First-principles data

Q: What does DFT-PBEsol give for Ge2STe [Cm, #8] (+0.5% biaxial strain in the (100) plane)?
A: The cell volume per atom is 22.9 Å³/atom.

Q: What does r²SCAN+D3(BJ) give for Sc2In3GaN6 [C2/m]?
A: The cell volume per atom is 11.6 Å³/atom.

Task: estimate the MACE-MPA-0+D3(BJ) (machine-learned potential) result for HfO4Zn2 [C2/m, #12] (+0.5% biaxial strain in the (010) plane).
Answer: cell volume per atom 12.8 Å³/atom

Q: What does DFT-PBEsol give for Pb3SeSnTe3 [R3m, #160]?
A: The cell volume per atom is 31.5 Å³/atom.

Task: estimate the DFT-PBEsol result for BGaIn2P4 [Pm, #6].
Answer: cell volume per atom 19.9 Å³/atom

Q: What does DFT-r2SCAN give for HSY [P6_3/mmc, #194] (+1% biaxial strain in the (11-20) plane)?
A: The cell volume per atom is 15.4 Å³/atom.

Task: estimate the DFT-PBEsol result for CdMgZn2 [Cmmm, #65].
Answer: cell volume per atom 17.6 Å³/atom

Q: What does DFT-r2SCAN give for As3In4N [Amm2, #38]?
A: The cell volume per atom is 24.8 Å³/atom.

Q: What does DFT-HSE06 give for Te [P3_121, #152] (-0.5% uniaxial strain along [0001])?
A: The cell volume per atom is 36.6 Å³/atom.
Experiment gives unstrained Te (P3121) a volume of 33.99 Å³/atom (diffraction).

Q: What does PET-MAD-S 1.6 (machine-learned potential) give for BaSrTe2 [R3m, #160]?
A: The cell volume per atom is 40.6 Å³/atom.

Task: estimate the optB86b-vdW result for Br6PoRb2 [I4/m, #87].
Answer: cell volume per atom 35.3 Å³/atom

Q: What does DFT-PBEsol give for Mn2CoGa [F-43m] (+1.2% biaxial strain in the (001) plane) (remark: doubtful)?
A: The cell volume per atom is 11.5 Å³/atom.

Task: estimate the MACE-MPA-0 (machine-learned potential) result for LiNbO3-type MgO3Ti (+2% biaxial strain in the (10-10) plane).
Answer: cell volume per atom 10.9 Å³/atom
Experimentally, unstrained MgO3Ti (R-3) has a volume of 10.25 Å³/atom (diffraction).

Q: What does DFT-r2SCAN give for AgSbO2 [C2/c]?
A: The cell volume per atom is 16.7 Å³/atom.

Q: What does HSEsol give for Zr2FeGe [P21/m] (remark: doubtful: it relaxed to a cell whose proportions differ from the given one's by over 8%)?
A: The cell volume per atom is 17.2 Å³/atom.

Q: What does DFT-PBEsol give for Ge2SiSn [R3m, #160]?
A: The cell volume per atom is 24.7 Å³/atom.

Q: What does r²SCAN+SOC give for hexagonal Ni3Sn?
A: The cell volume per atom is 12.5 Å³/atom.
Measurements on it find a volume of 12.89 Å³/atom (diffraction).

Task: estimate the rev-vdW-DF2 result for S2SnZn [R3m, #160] (+0.75% biaxial strain in the (0001) plane).
Answer: cell volume per atom 24.9 Å³/atom

Task: estimate the HISS result for As2CaIrRu [I-4m2, #119].
Answer: cell volume per atom 18.5 Å³/atom

Task: estimate the DFT-r2SCAN result for BaP2O6 [P-31m].
Answer: cell volume per atom 11.8 Å³/atom
In the lab, BaP2O6 (P212121) shows a volume of 13.95 Å³/atom (293 K, diffraction).

Task: estimate the DFT-HSE06 result for AlIn5P6 [P-31m, #162].
Answer: cell volume per atom 20.1 Å³/atom

Task: estimate the LAK result for As2CdGe [P-4m2, #115].
Answer: cell volume per atom 26.9 Å³/atom

Q: What does DFT-PBEsol give for Ir2ZnAl [P4/mmm]?
A: The cell volume per atom is 13.3 Å³/atom.

Task: estimate the r²SCAN+SOC result for LaIn2BiTe2S2 [P2/m].
Answer: cell volume per atom 32.0 Å³/atom